Computed values

With AM05, we obtain for PtAu (R-3m) a DOS within ~0.2 eV of EF of 0.580 states/eV per atom and an average band velocity magnitude at EF of 6.416 10⁵ m/s.

With PBEsol, we obtain for AlB3N4 (P-43m) an average volume per atom of 7 Å^3/atom.

With LDA, we obtain for ordered Ga0.5Al0.5N (P4/mmm) (-1% uniaxial strain along [001]) an energy relative to the unstrained structure of 1.141 meV/atom and a σ (uniaxial, tension positive) of -3.855 GPa.

Calculations on rock-salt YN (Fm-3m) with PET-OMAD-S (machine-learned potential) yield a bulk modulus B of 157 GPa.

Calculations on CuScO2 (R-3m) (on the lattice of CuGaO2) with BLYP yield a bulk modulus B of 191 GPa.

Calculations on wurtzite InP (P6_3mc) with CHGNet 0.3.0 (machine-learned potential) yield an average volume per atom of 26 Å^3/atom. Experiment gives InP (F-43m) a volume of 25.41 Å³/atom (diffraction).

Calculations on fcc Ca (+2% biaxial strain in the (111) plane, other dimensions held) with PET-OMat-S (machine-learned potential) yield an energy relative to the unstrained structure of 4.350 meV/atom and an avg. in-plane stress (+ = tension) of 0.790 GPa.

Calculations on AlAs with LDA yield a calculated energy gap of 1.3 eV. When it is measured, the band gap is 2.15 eV (zincblende, 300 K, indirect).

With r2SCAN, we obtain for AlB2-type TiB2 (P6/mmm) a bulk resistivity at room temperature of 7 μΩ cm. Experiment gives it a resistivity of 6.6 μΩ cm (single crystal, 298 K, four-point ac impedance).

With LDA, we obtain for TiS2 (I4_1/amd) (remark: doubtful) a DOS within ~0.2 eV of EF of 0.194 states/eV per atom.

Calculations on KVF3 (Pm-3m) (on the lattice of KMgF3) with PBE+U yield a highest spin moment of any atom of 2.594 μB.

Calculations on gamma-TiAl (P4/mmm) (-3% biaxial strain in the (001) plane) with PBE yield a DOS within ~0.2 eV of EF of 0.922 states/eV per atom and an average band velocity magnitude at EF of 3.761 10⁵ m/s.